Au3InSbBi (P21/m), (100) surface, 14.8 Å film / HSE06 / theoretical electronic band gap: 0.00 eV
(100) PdSr2 surface (I4/mcm), 14.9 Å film / r2SCAN+D3(BJ)-ATM / theoretical electronic band gap: 0.00 eV
ZnCdGe2P2As2 (C2) / r2SCAN / theoretical electronic band gap: 0.87 eV
PdCs2Te2 (C2/m) / DD-RSH-CAM / theoretical electronic band gap: 1.48 eV
BiRu2Sc (Fm-3m) / HSE12s+SOC / theoretical electronic band gap: 0.00 eV
(110) CdAg2GeSe2Te2 surface (Fmm2), 9.2 Å film / HSE06 / theoretical electronic band gap: 1.44 eV
Cd5Se4Te (I-4) / HSE06 / theoretical electronic band gap: 1.43 eV; vs measured: CdSe0.8Te0.2 (alloy, P63mc): band gap = 1.56 eV (film, optical absorption)
WTa2Zr2C5 (C2/m) / r2SCAN / theoretical electronic band gap: 0.00 eV
Ni3CoIr4Zr4Hf4 (P-43m) / HSE06 / theoretical electronic band gap: 0.00 eV
YRh2Zn4 (P42/mnm), (100) surface, 14.7 Å film / HSE06 / theoretical electronic band gap: 0.00 eV
CdCu2GeSe2Te2 (P1) / TASK / theoretical electronic band gap: 0.53 eV
Cd2BaRb2Se2S2 (Cm) / WC / theoretical electronic band gap: 1.36 eV
Na2KSb (Fm-3m) / PBEsol / theoretical electronic band gap: 0.78 eV; vs measured: band gap = 1.0 eV
(100) GeSiC surface (I-4m2), 8.3 Å film / r2SCAN / theoretical electronic band gap: 0.00 eV
(10-11) Sr4S3 surface (R-3m), 10.9 Å film / HSE06 / theoretical electronic band gap: 0.00 eV
(100) Ga2ZnPdSr surface (I-4m2), 8.7 Å film / HISS / theoretical electronic band gap: 0.00 eV